gamma-MnO2 (C2/m): calculated and measured properties

Volume. Calculations give 9.69 Å³/atom with r2SCAN+U, 9.87 Å³/atom with GGA-PBE, 9.6 Å³/atom with r²SCAN and 9.56 Å³/atom with HSE. Measurements give 9.73 Å³/atom (diffraction).